Computed values

compound; symmetry; theory; volume [Å³ per atom]; lab value
F3LiPb; R3c; r²SCAN+rVV10; 11.9; -
Ba2BeLi2O14Si5; C2; r2SCAN meta-GGA; 12.2; -
ordered Mg0.75Cd0.25Se; I-42m; HSEsol; 26.4; -
delafossite copper gallium oxide; R-3m; r2SCAN meta-GGA; 10.9; volume = 11.32 Å³/atom (diffraction)